{"formula": "MoSeS", "sg": "P3̄m1", "case": "(0001) biaxial strain, ε = -1.6%", "xc": "LDA", "theoretical E_gap [eV]": 0.85, "measured": "MoSeS (P3m1): band gap = 1.96 eV (film, 1 layer, 13 K, scanning tunnelling spectroscopy)"}
{"formula": "SnZrSrBaO₆", "sg": "F4̄3m", "xc": "LDA", "theoretical E_gap [eV]": 4.61}